Compound & Space group & Method & Remark & Result & expt. \\
\hline
Y$_2$ScAlN$_4$ & Cm & PBE & - & mean high-frequency relative permittivity 6.398; isotropically averaged refractive index n(λ → ∞) 2.529 & - \\
Al$_3$As$_2$Sb & Imm2 & PBE & doubtful & mean high-frequency relative permittivity 10.52; isotropically averaged refractive index n(λ → ∞) 3.243 & - \\
CuAu-ordered Ga$_2$AsP & P$\bar{4}$m2 & PBE & doubtful & mean high-frequency relative permittivity 13.21; isotropically averaged refractive index n(λ → ∞) 3.635 & - \\
CuAg$_3$I$_4$ & P$\bar{4}$3m & PBEsol & doubtful & mean high-frequency relative permittivity 5.924; isotropically averaged refractive index n(λ → ∞) 2.434 & - \\
CaMg$_3$Cl$_8$ & C2/m & PBE+D3(BJ) & - & mean high-frequency relative permittivity 2.868; isotropically averaged refractive index n(λ → ∞) 1.694 & - \\
hexagonal antiperovskite Ba$_3$NSb & - & PBE & doubtful & mean high-frequency relative permittivity 10.54; isotropically averaged refractive index n(λ → ∞) 3.247 & - \\
Mg$_6$AsP$_3$ & R$\bar{3}$m & PBEsol & doubtful & mean high-frequency relative permittivity 8.671; isotropically averaged refractive index n(λ → ∞) 2.945 & - \\
Ga$_3$Al$_3$As$_3$SbP$_2$ & P31m & PBEsol & doubtful & mean high-frequency relative permittivity 11.19; isotropically averaged refractive index n(λ → ∞) 3.345 & - \\
Ga$_2$C$_3$N$_6$ & R$\bar{3}$c & PBEsol & - & mean high-frequency relative permittivity 4.610; isotropically averaged refractive index n(λ → ∞) 2.147 & - \\
RbAgB$_2$F$_8$ & Amm2 & PBEsol & - & mean high-frequency relative permittivity 1.937; isotropically averaged refractive index n(λ → ∞) 1.392 & - \\
MgTe & F$\bar{4}$3m & PBEsol & - & mean high-frequency relative permittivity 5.637; isotropically averaged refractive index n(λ → ∞) 2.374; double refraction (n$_e$ − n$_o$) 0.000 & - \\
AlB$_3$P$_4$ & P$\bar{4}$3m & PBE & doubtful & mean high-frequency relative permittivity 9.805; isotropically averaged refractive index n(λ → ∞) 3.131 & - \\
alpha-Ga2O3 & R-3c & LDA & - & mean high-frequency relative permittivity 4.249; isotropically averaged refractive index n(λ → ∞) 2.061; double refraction (n$_e$ − n$_o$) -0.032 & electronic permittivity 3.69 (α, corundum); Ga2O3 (R-3c): refractive index 2.01 (film, 269 nm, at 633 nm, spectroscopic ellipsometry) \\
zinc-blende AlAs & F-43m & PBEsol+D3(BJ) & doubtful & mean high-frequency relative permittivity 9.396; isotropically averaged refractive index n(λ → ∞) 3.065 & electronic permittivity 8.16 (sphalerite, extrapolated to high frequency), refractive index 3.2 (zincblende, 298 K) \\
GaYO$_3$ & R$\bar{3}$c & PBE & - & mean high-frequency relative permittivity 4.636; isotropically averaged refractive index n(λ → ∞) 2.153; double refraction (n$_e$ − n$_o$) -0.081 & - \\
defect chalcopyrite CdIn2Se4 & I-4 & PBE & doubtful & mean high-frequency relative permittivity 7.519; isotropically averaged refractive index n(λ → ∞) 2.742 & - \\
ScInAl$_2$O$_6$ & R3 & PBE & - & mean high-frequency relative permittivity 4.198; isotropically averaged refractive index n(λ → ∞) 2.049; double refraction (n$_e$ − n$_o$) -0.069 & - \\
Sc$_3$AlInN$_5$ & Imm2 & PBEsol & doubtful & mean high-frequency relative permittivity 9.007; isotropically averaged refractive index n(λ → ∞) 3.001 & - \\
Ag2AlGaTe4 & I-4 & PBEsol & doubtful & mean high-frequency relative permittivity 10.87; isotropically averaged refractive index n(λ → ∞) 3.296 & - \\
CsK$_3$Pt$_2$C$_4$ & P3m1 & r²SCAN & doubtful & mean high-frequency relative permittivity 6.402 & - \\
HfTiO$_4$ & P2$_1$ & PBEsol & - & mean high-frequency relative permittivity 6.268; isotropically averaged refractive index n(λ → ∞) 2.504 & HfTiO4 (orthorhombic, Pbcn): refractive index 2.2 (film, at 550 nm, annealed, XPS Hf:Ti 0.38:0.62) \\
Sn$_2$SiGeO$_8$ & Immm & PBE & doubtful & mean high-frequency relative permittivity 4.467 & - \\
NaAgRe$_2$O$_8$ & I$\bar{4}$ & PBEsol & - & mean high-frequency relative permittivity 4.163; isotropically averaged refractive index n(λ → ∞) 2.040; double refraction (n$_e$ − n$_o$) 0.040 & - \\
2H-AlP & - & PBE & - & mean high-frequency relative permittivity 8.200; isotropically averaged refractive index n(λ → ∞) 2.864 & AlP (F-43m): electronic permittivity 7.54; AlP (zincblende, F-43m): refractive index 3 (298 K) \\